1. C6N3S2F4 in C2/c: r2SCAN+rVV10 atomic volume 12.6 Å3/atom; vs observed: volume = 13.14 Å³/atom (90 K, diffraction)